LuSi (Cmcm, orthorhombic); vdW-DF-cx; cell parameter a 4.111 Å; lattice constant b 10.189 Å; c lattice constant 3.733 Å; vs lab value: a = 4.15, c = 3.75 Å (on the paper's own axes)
pyrite-type ZnS₂; r²SCAN-L; volume per atom 17.6 Å³ per atom
langasite-type Sr₃Ga₃TaSi₂O₁₄; GGA-PBEsol; electronic dielectric constant 3.49
HoPO4 (I41/amd); rev-vdW-DF2; c33 370 GPa; c44 76.9 GPa; c66 18.3 GPa
NaBrO3 (P213); B3LYP; θ_Debye 300 K; vs lab value: Debye temperature 247 K
β-Mo₂N; vdW-DF2; net magnetic moment μ 0.00 μB per atom
CaZn₂ (Imma, orthorhombic); HSE06 hybrid DFT; bulk modulus K 43 GPa
CsLu7S11 (Cmce); r2SCAN meta-GGA; energy required to separate the solid into free neutral atoms 5.64 eV atom⁻¹
Cs2Cd3Te4 (Ibam); revTPSS; volume per atom 38.8 Å³ per atom; vs lab value: volume 37.08 Å³/atom (diffraction)
FeSO4 (Pnma); GGA-PBE; μ_spin(Fe) 3.30 μB; vs lab value: FeSO4 (orthorhombic, Cmcm): ordered moment 4.1 μB (for Fe, 4.2 K)
santarosaite (CuB₂O₄); B3LYP; computed bandgap 3.63 eV; vs lab value: optical gap 4.0 eV (roughly, the edge of charge-transfer absorption, at an unstated temperature)
Tl₂TeBr₆ (P4/mnc, tetragonal); PBE+D3 (remark: D3 may have made this false); volume per atom 34.5 Å³ per atom; vs lab value: volume 33.10 Å³/atom (diffraction)